DFT results

- GeO in P4/nmm, nanosheet, 2 layers: GLLB-SC calculated electronic band gap 2.82 eV
- WSSe in R3m, nanosheet, 3 layers: DFT-LDA calculated electronic band gap 0.26 eV; vs experimental value: WSSe (R3m): optical gap = 1.77 eV (film, 1 layer, 295 K, micro-photoluminescence peak)
- (112̄0) CrN surface in P6̄m2, 9.4 Å film: DFT (PBE) calculated electronic band gap 0.00 eV
- (112̄0) B₂PSb surface in P3m1, 8.7 Å film: r2SCAN meta-GGA calculated electronic band gap 0.49 eV
- (001) rock salt BaSe surface in Fm3̄m, 6.6 Å film: HSE06+D3(BJ) calculated electronic band gap 2.94 eV; vs experimental value: bulk BaSe (Fm-3m): band gap = 3.58 eV
- 2H beta-GaSe, nanosheet, 1 layer: PBE+D4 calculated electronic band gap 2.00 eV; vs experimental value: GaSe (P63/mmc): optical gap = 3.3 eV (nanostructure, 1 layer, cathodoluminescence)
- ordered Mg₀.₂₅Cd₀.₂₅Zn₀.₅O in P1: mBJ calculated electronic band gap 2.42 eV
- (112̄0) ordered Ga₀.₅Al₀.₅N surface in R3m, 6.3 Å film: PBE0@PBE calculated electronic band gap 3.98 eV
- Hf2TiN3 in I4/mmm, (001) surface, 6.7 Å film: DFT (PBE) calculated electronic band gap 0.00 eV
- (112̄0) RhF₃ surface in R3̄c, 7.3 Å film: BLYP (remark: doubtful: so small a gap may close between the k-points) calculated electronic band gap 0.06 eV
- ordered GaTe₀.₅S₀.₅, nanosheet: HSE03 calculated electronic band gap 1.47 eV
- (010) FeTeS surface in Pmn2₁, 14.6 Å film: DFT (PBE) (remark: doubtful) calculated electronic band gap 0.00 eV